Compound & Symmetry & experiment & Theory & Remark & Result \\
\hline
Zr₃SnH & Pm-3m, no. 221 & - & DFT-r2SCAN & - & ΔEf -0.50 eV per atom \\
Na₂MoO₃(SeO₃) & P2₁3, no. 198 & - & r²SCAN+U & - & ρ_calc 3.63 g/cm³; decomposition energy (negative if stable) -14 meV per atom \\
Mg5TeO6(TeO3)2 & P3 & - & r²SCAN+rVV10 & - & G 37 GPa; modulus of elasticity in tension 91 GPa \\
Cs₂GeI₄ & Fmm2, no. 42 & - & r²SCAN+rVV10 & - & ΔEf -1.17 eV per atom \\
Sr3MgCoO6 & Cmcm & - & r²SCAN+U & - & average volume per atom 13.6 Å^3/atom \\
MgTiB₂H₂ & R3m, no. 160 & - & DFT-PBE & - & ρ_calc 3.17 g/cm³; decomposition energy (negative if stable) 205 meV per atom; cohesive energy of the solid 4.39 eV per atom; D(EF) 0.14 per eV per atom \\
Sc₅NiSn₃ & P6₃/mcm, no. 193 & - & DFT-r2SCAN & - & net magnetization 0.00 μB per atom \\
Cs2NiAs4 & Cccm & - & DFT-r2SCAN & - & ΔEf -0.31 eV per atom \\
FePt₂Zn & P4/mmm, no. 123 & - & DFT-r2SCAN & - & largest site-resolved magnetic moment 3.41 μB; magnetization 0.00 T; spin polarization ratio at the Fermi energy (absolute value) 0.0 %; energy by which FM order is favored over the best competing order -71 meV per magnetic atom \\
LuScO₃ & Pnma, no. 62 & - & DFT-r2SCAN & - & ρ_calc 7.48 g/cm³; decomposition energy (negative if stable) 43 meV per atom; cohesive energy of the solid 7.19 eV per atom \\
rhombohedral LaGaO3 & R-3c & LaGaO3 (Pnma): band gap = 4.4 eV & r²SCANh & - & calculated Eg 5.45 eV \\
Ba₃Ho₄O₉ & R32, no. 155 & - & DFT-HSE06 & 4f levels left out & calculated Eg 4.81 eV \\
cubic quadruple perovskite HgMn₇O₁₂ & - & - & DFT-r2SCAN & - & largest site-resolved magnetic moment 3.35 μB; magnetization 1.57 T; spin polarization ratio at the Fermi energy (absolute value) 99 %; energy by which FM order is favored over the best competing order 44.3 meV per magnetic atom \\
Cs₂HfP₂ & Ibam, no. 72 & - & r²SCAN+rVV10 & - & net magnetization 0.00 μB per atom \\
Sm₇Ag₃₃In₈ & R3m, no. 160 & - & DFT-r2SCAN & - & ΔEf -0.21 eV per atom \\
K₃LaSb₂ & I-42d, no. 122 & - & r²SCAN+rVV10 & - & ρ_calc 3.26 g/cm³; cohesive energy of the solid 2.88 eV per atom \\
CeFeSi & I41md & - & DFT-r2SCAN & - & ΔEf -0.36 eV per atom \\
Fe₃NiRhIr₃ & R3m, no. 160 & - & DFT-r2SCAN & - & ΔEf -0.13 eV per atom \\
Sc₃ZnC₄ & Immm, no. 71 & - & DFT-r2SCAN & - & ΔEf -0.45 eV per atom \\
Ba₂BiScO₆ & Fm-3m, no. 225 & - & r²SCAN+rVV10 & - & ρ_calc 7.11 g/cm³; decomposition energy (negative if stable) -115 meV per atom; cohesive energy of the solid 5.59 eV per atom \\
GaAsSe & P2₁3, no. 198 & - & DFT-PBE & - & ρ_calc 5.70 g/cm³; decomposition energy (negative if stable) 195 meV per atom; cohesive energy of the solid 2.95 eV per atom; D(EF) 0.09 per eV per atom \\
NaTlF₂ & C2/c, no. 15 & - & r²SCAN+rVV10 & - & ΔEf -2.33 eV per atom \\
Ca₂MgNi₂ & P4/mbm, no. 127 & - & DFT-r2SCAN & - & ΔEf -0.02 eV per atom \\
CrOCl & Pmmn, no. 59 & density = 3.5 g/cm³ & r²SCAN+rVV10 & - & ρ_calc 3.64 g/cm³; cohesive energy of the solid 4.70 eV per atom \\
Ta₂WIr₃Ge₃ & Imm2, no. 44 & - & DFT-PBE & - & ΔEf -0.38 eV per atom \\
Bi₂HgBr₄ & C2/m, no. 12 & - & r²SCAN+D4 & - & ΔEf -0.59 eV per atom \\
beta-TeO₃ & - & formation enthalpy = -0.902 eV/atom (298 K) & the RPA on formation and cohesion (on PBE's orbitals) & - & formation energy E_f at the RPA level -0.92 eV per atom; cohesive energy in the random-phase approximation 3.29 eV per atom \\
Rb4TeBr2 & R-3m & - & DFT-HSE06 & - & calculated Eg 2.80 eV \\
Rb10Li4Fe5O20 & Cmc21 & - & r²SCAN+U & - & average volume per atom 16.9 Å^3/atom \\
Y₂U₂S₃ & R-3m, no. 166 & - & DFT-HSE06 & - & calculated Eg 0.00 eV \\
Ca₂FeO₄ & Pnma, no. 62 & - & r²SCAN+U & - & ΔEf -2.46 eV per atom \\
monoclinic perovskite BiMnO₃ & C2/c, no. 15 & - & r²SCAN+U & - & energy by which FM order is favored over the best competing order 29 meV per magnetic atom \\